Computed values

r2SCAN+D3(BJ)-ATM gives an In dopant on a Sr site in strontium zirconate (space group Pnma, orthorhombic) (site fraction 1/8) a net spin magnetic moment per cell of 1 μ_B and a highest spin moment of any atom of 0.225 μ_B. r²SCAN gives a neutral Ba vacancy in BaSrZn2 (space group P4/mmm) (32-atom cell, from the pure elements) an energy of formation of 1.96 eV. r2SCAN+SOC gives a K dopant on a Rb site (8-fold site) in Rb4CdCl6 (space group R-3c, rhombohedral) (site fraction 1/16) (remark: doubtful: it includes the strain energy of another functional's geometry) an energy of substitution of 0.10 eV. HSE predicts that Ti6CuTe2 (10-10) (space group P-62m, hexagonal) (12.2 Å thin film) has a computed electronic band gap of 0.00 eV. r2SCAN+D3(BJ) gives ZrTaNbMoS8 (space group Pmm2, orthorhombic) an average distance from Nb to its 6 nearest neighbors of 2.474 angstrom. GGA-PBEsol predicts that Bi substituting for Nb (site 5 of 5) in Nb5CrCN5 (space group Pm) (1 in 10) (remark: not the ground state) has an energy of substitution of 6.39 eV. HSE12s predicts that Ca2PtAu (010) (space group Amm2, orthorhombic) (3.9 Å thin film) (remark: doubtful: it includes the strain energy of another functional's geometry) has a surface energy per unit area of 0.80 J m⁻². optB86b-vdW gives a (010) thin film of yttrium orthoaluminate (approximately 11 Å thick, indexed in the ordered unit cell, with Se on the outermost O sites) an electron affinity (EA) of 4.63 eV. GGA-PBEsol gives LaCrCl3F3 (space group Fmm2, orthorhombic) (remark: doubtful) a hole conductivity effective mass (directional harmonic mean) of 5.237 m_0. optB88-vdW gives neutral interstitial C in Zr2Ta2MoC5 (space group C2/m, monoclinic) (30 atoms per supercell) a near-Fermi-level density of states (DOS, window half-width ≈ 0.4 eV) of 0.325 states/eV per atom. r²SCAN predicts that a neutral Se-site vacancy (site 3 of 8) in SnGeSe2 (space group Cm, monoclinic) (pure-element reservoirs, 48-atom supercell) (remark: doubtful: it includes the strain energy of another functional's geometry) has an energy of formation of 2.19 eV. r²SCAN predicts that ZrV9Mo2Si4 (space group P1, triclinic) (dopants close together) has a near-Fermi-level density of states (DOS, window half-width ≈ 0.4 eV) of 1.003 states/eV per atom. r²SCAN predicts that TaNi7 (space group P-6m2, hexagonal) has a unit-cell parameter a of 5.045 angstrom and a c lattice constant of 4.078 angstrom. r2SCAN+rVV10 gives neutral antisite Ni on the In sublattice in Ni4AuIn (space group F-43m, cubic) (24 atoms per supercell) (remark: not the ground state; doubtful) a near-Fermi-level density of states (DOS, window half-width ≈ 0.4 eV) of 1.125 states/eV per atom. r²SCAN gives Sc2SnO2 (100) (space group I4/mmm, tetragonal) (3.6 Å thin film) (remark: doubtful) a workfunction of 4.69 eV. r²SCAN predicts that Mg substituting for Zn in LaPt4Zn (space group Cmmm) (1 in 6) has a near-Fermi-level density of states (DOS, window half-width ≈ 0.4 eV) of 0.393 states/eV per atom. r²SCAN predicts that a S dopant on a Te site (site 2 of 3) in a sheet of Ta2Te3 (site fraction 1/18) has a near-Fermi-level density of states (DOS, window half-width ≈ 0.4 eV) of 0.444 states/eV per atom. r²SCAN predicts that SrFe2ZrO6 (110) (space group Pmn21, orthorhombic) (8.8 Å thin film) (remark: not the ground state) has an ionization potential of 3.87 eV. r²SCAN gives Sc2InN (space group Cmcm, orthorhombic) an enthalpy of formation of -1.30 eV per atom. HSE12 gives the (101) surface of FePt5Zn4 (space group P4/mmm) (11.1 Å film) a workfunction of 4.20 eV. r²SCAN predicts that TiNb2Ru6Al3 (001) (space group Immm, orthorhombic) (6.5 Å thin film) has a mean NN distance of 2.570 angstrom, a film thickness measured between the outermost atomic centers of 4.483 angstrom and a shortest interatomic contact of 2.520 angstrom. LAK gives the (0001) surface of SrAg2S2 (space group P-3m1) (6.9 Å film) an electron affinity (EA) of 3.01 eV. HSE06+BSE predicts that MgAsSe3 (space group R-3, rhombohedral) has a ground-state direct-exciton binding energy of 0.320 eV. GGA-PBEsol gives a neutral Bi-site vacancy (site 1 of 2) in LiRuBi2O6 (space group R3, rhombohedral) (pure-element reservoirs, 30-atom supercell) (remark: not the ground state; doubtful) an energy of formation of 3.61 eV. HSE gives Al5As2Sb3 (11-20) (space group R3m, rhombohedral) (6.3 Å thin film) an electron affinity (EA) of 4.80 eV. PBE0 predicts that InGa4Al3N8 (space group P3m1, trigonal) has a computed maximum gap around the Fermi energy of 3.033 eV and a computed gap between the highest occupied and lowest unoccupied levels of 3.033 eV. GGA-PBEsol predicts that NbPt2 (space group Fmmm) has a volume per atom of 15.9 A^3/atom. Experimentally, NbPt2 (Immm) has a volume of 15.60 Å³/atom (diffraction). r²SCAN gives a Bi dopant on a Se site in a sheet of ZrSeTe (site fraction 1/12) a unit-cell parameter a of 3.910 angstrom, a thickness between the outermost atoms of 3.793 angstrom, a mean dopant-site bond length (CN = 3) of 2.944 angstrom and a per-atom area change ΔA/A0 of -0.681 %. PBEsol+DMFT predicts that neutral N in an interstitial position in La8RhGe5 (space group I-4, tetragonal) (28 atoms per supercell) has a largest long-lived d-shell local moment in the paramagnetic state of 0.024 μ_B and a largest equal-time local magnetic moment of any d shell of 1.228 μ_B. PBEsol+D3 predicts that a freestanding sheet of bismuth selenobromide (space group P63mc, hexagonal) (1L) (remark: doubtful) has an electron affinity (EA) of 5.01 eV. PET-OMat-S (machine-learned potential) gives ZrTiNb2N4 (space group P3m1, trigonal) a volume per atom of 10.9 A^3/atom. HSE06+D3(BJ) gives Ni5AsTe2 (space group I4/mmm, tetragonal) (remark: doubtful: it includes the strain energy of another functional's geometry) an enthalpy of formation of -0.26 eV per atom.